Calculated properties

Within r²SCAN, LaYO2Te [I4mm] is found to have a static dielectric constant of 22.1. Within PBEsol, SrHfO3 [Cmcm] is found to have a static dielectric constant of 41.6. Experiment gives SrHfO3 (orthorhombic perovskite, Pnma) a static permittivity of 26.2 (300 K, parallel-plate capacitance). SrMgSe4 [I222] was studied in r²SCAN+D3(BJ)-ATM, where its static dielectric constant equals 11.6. CaTi2O4-type MgAl2O4 (uniaxial strain ε = -0.5% along [001]) was studied in PBEsol, where its static dielectric constant equals 14.8. As measured, unstrained MgAl2O4 (spinel, Fd-3m) has a static permittivity of 8.5 (ceramic, microwave frequency, sintered at 1450 C).